DFT results

When Ta5B6 (Cmmm) is measured, a = 3.139, b = 22.602, c = 3.289 Å (diffraction, on the paper's own axes). When Ta5B6 (No. 65) is calculated with r2SCAN meta-GGA, the lattice constant a is 3.144 Å, the lattice constant b is 22.65 Å, the lattice constant c is 3.287 Å, the density is 13.76 g/cm³ and the mean distance to the nearest neighbour is 2.092 Å.